Simulation summary

When PdPtNi2O4 in C2/m (-2.4% biaxial strain in the (100) plane) is calculated with DFT-LDA, the lattice constant a is 12.08 Å, the lattice constant b is 2.745 Å, the lattice constant c is 4.783 Å, the density is 10.20 g/cm³, the mean distance to the nearest neighbour is 1.909 Å and the shortest distance from Pd to its first shell of neighbours is 1.975 Å. When BiIr2NbS8 in Pmn21 (+1% biaxial strain in the (001) plane) is calculated with r2SCAN+D3(BJ), the lattice constant a is 3.606 Å, the lattice constant b is 12.17 Å, the lattice constant c is 11.37 Å, the density is 6.275 g/cm³, the mean distance to the nearest neighbour is 2.419 Å and the shortest distance from S to its first shell of neighbours is 2.310 Å. We ran r2SCAN+rVV10 on Sn2Ge2SSe3 in Pm and found that its lattice constant a is 9.070 Å, its lattice constant b is 3.916 Å, its lattice constant c is 11.17 Å, its density is 5.454 g/cm³, its mean distance to the nearest neighbour is 2.581 Å and its β of the conventional cell is 90.07 °. When FeTaS4 in Cmmm (+1% biaxial strain in the (001) plane) is calculated with DFT (PBE), the lattice constant a is 7.947 Å, the lattice constant b is 8.245 Å, the lattice constant c is 3.399 Å, the density is 5.444 g/cm³, the mean distance to the nearest neighbour is 2.327 Å and the shortest distance from S to its first shell of neighbours is 2.247 Å. We ran DFT-LDA on ZrTi4Nb3N8 in R3m (+1% uniaxial strain along [0001]) and found that its lattice constant a is 3.014 Å, its lattice constant c is 60.34 Å, its density is 7.066 g/cm³, its mean distance to the nearest neighbour is 2.125 Å, its shortest distance from N to its first shell of neighbours is 2.085 Å and its longest distance from N to its first shell of neighbours is 2.231 Å. When sigma-Ta2Al in P42/mnm (at 5 GPa) is calculated with DFT (r2SCAN), the lattice constant a is 9.822 Å, the lattice constant c is 5.150 Å, the density is 13.00 g/cm³, the mean distance to the nearest neighbour is 2.631 Å, the shortest distance from Al to its first shell of neighbours is 2.653 Å and the longest distance from Al to its first shell of neighbours is 3.035 Å. As measured, Ta2Al (Nb2Al type, P42/mnm) at ambient pressure has a = 9.828, c = 5.232 Å. As measured, Ta2Al (P42/mnm) at ambient pressure has a density of 12.774 g/cm³ (X-ray). When Si2GeSn in P3m1 is calculated with DFT-LDA, the lattice constant a is 4.036 Å, the lattice constant c is 13.34 Å, the density is 4.368 g/cm³, the mean distance to the nearest neighbour is 2.425 Å, the shortest distance from Ge to its first shell of neighbours is 2.370 Å and the longest distance from Ge to its first shell of neighbours is 2.628 Å. When α-BeO is calculated with DFT (PBEsol), the lattice constant a is 2.696 Å, the lattice constant c is 4.378 Å, the density is 3.014 g/cm³, the mean distance to the nearest neighbour is 1.646 Å and the shortest distance from Be to another atom is 1.646 Å. As measured, it has a = 2.698 Å and a density of 3 g/cm³ (fiber). When PtNiSi2 in Pm is calculated with DFT (r2SCAN), the lattice constant a is 7.896 Å, the lattice constant b is 3.476 Å, the lattice constant c is 7.924 Å, the density is 9.503 g/cm³, the mean distance to the nearest neighbour is 2.328 Å and the β of the conventional cell is 95.15 °. We ran DFT (PBEsol) on In2AlGaO6 in R3 and found that its lattice constant a is 5.209 Å, its lattice constant c is 13.59 Å, its density is 6.587 g/cm³, its mean distance to the nearest neighbour is 1.958 Å, its shortest distance from Al to its first shell of neighbours is 1.893 Å and its longest distance from Al to its first shell of neighbours is 1.994 Å. We ran PBE+U on Li2ZnFeF7 in Ima2 and found that its lattice constant a is 10.71 Å, its lattice constant b is 6.832 Å and its lattice constant c is 7.659 Å. When Bi2Sb2Se3Te3 in Cm is calculated with PBE+D3(BJ), the lattice constant a is 19.70 Å, the lattice constant b is 4.198 Å, the lattice constant c is 7.275 Å, the density is 7.131 g/cm³, the mean distance to the nearest neighbour is 2.916 Å and the β of the conventional cell is 97.46 °. When PbCdO2 in Pmma is calculated with PBE+D3(BJ) (remark: doubtful), the lattice constant a is 4.787 Å and the lattice constant c is 5.340 Å. We ran DFT (PBEsol) on B2 NiAl in Pm-3m (+1.6% biaxial strain in the (111) plane) and found that its lattice constant a is 2.886 Å, its density is 5.919 g/cm³, its mean distance to the nearest neighbour is 2.461 Å, its shortest distance from Al to its first shell of neighbours is 2.461 Å, its longest distance from Al to its first shell of neighbours is 2.512 Å and its strain normal to the (111) plane is -0.752 %. Experimentally, unstrained NiAl (β, CsCl type, Pm-3m) has a = 2.89 Å (298 K). Experimentally, unstrained NiAl (Pm-3m) has a density of 5.86 g/cm³. When WMo3Te8 in Imm2 (+1.2% uniaxial strain along [001]) is calculated with rev-vdW-DF2, the lattice constant a is 3.527 Å, the lattice constant b is 28.07 Å, the lattice constant c is 6.196 Å, the density is 8.081 g/cm³, the mean distance to the nearest neighbour is 2.733 Å and the shortest distance from W to its first shell of neighbours is 2.736 Å. When LuFeC4 in I4/mmm is calculated with DFT (PBE), the lattice constant a is 7.167 Å and the lattice constant c is 8.364 Å. When HfZrO4 in R-3m is calculated with DFT (r2SCAN), the lattice constant a is 3.580 Å, the lattice constant c is 17.54 Å, the density is 8.541 g/cm³ and the mean distance to the nearest neighbour is 2.183 Å. We ran DFT (PBEsol) on 8H-SiC and found that its lattice constant a is 3.081 Å, its lattice constant c is 20.15 Å, its density is 3.216 g/cm³ and its mean distance to the nearest neighbour is 1.887 Å. Experiment gives it a = 3.078, c = 20.108 Å (8H). Experiment gives SiC (2H wurtzite, P63mc) a density of 3.2 g/cm³ (single crystal, X-ray density, X-ray diffraction). When tetragonal LiInO2 is calculated with DFT (PBE), the lattice constant a is 4.364 Å, the lattice constant c is 9.498 Å, the density is 5.646 g/cm³ and the mean distance to the nearest neighbour is 2.189 Å. As measured, LiInO2 (I41/amd) has a = 4.316, c = 9.347 Å (tetragonal, α-LiFeO2 type, X-ray diffraction). When VW2MoSi8 in P4/mmm is calculated with DFT-LDA, the lattice constant a is 3.162 Å, the lattice constant c is 15.53 Å, the density is 7.902 g/cm³ and the mean distance to the nearest neighbour is 2.547 Å. We ran PBE+D3(BJ) on HfSnSe4 in P-3m1 and found that its lattice constant a is 3.773 Å, its lattice constant c is 12.18 Å, its density is 6.780 g/cm³, its mean distance to the nearest neighbour is 2.695 Å, its shortest distance from Sn to its first shell of neighbours is 2.711 Å and its longest distance from Sn to its first shell of neighbours is 2.711 Å. When SmFe6Se8 in R-3 is calculated with DFT (PBE), the lattice constant a is 9.100 Å and the lattice constant c is 11.45 Å. We ran DFT (PBEsol) on Pt7NiGe3Si5 in Pm (+2.4% biaxial strain in the (001) plane) and found that its lattice constant a is 5.698 Å, its lattice constant b is 3.689 Å, its lattice constant c is 11.70 Å, its density is 12.04 g/cm³, its mean distance to the nearest neighbour is 2.421 Å and its shortest distance from Pt to its first shell of neighbours is 2.402 Å. We ran DFT (PBE) on InGaP2 in P3m1 (+0.8% biaxial strain in the (0001) plane) and found that its lattice constant a is 4.074 Å, its lattice constant c is 6.654 Å, its density is 4.280 g/cm³, its mean distance to the nearest neighbour is 2.445 Å, its shortest distance from P to its first shell of neighbours is 2.390 Å and its longest distance from P to its first shell of neighbours is 2.582 Å.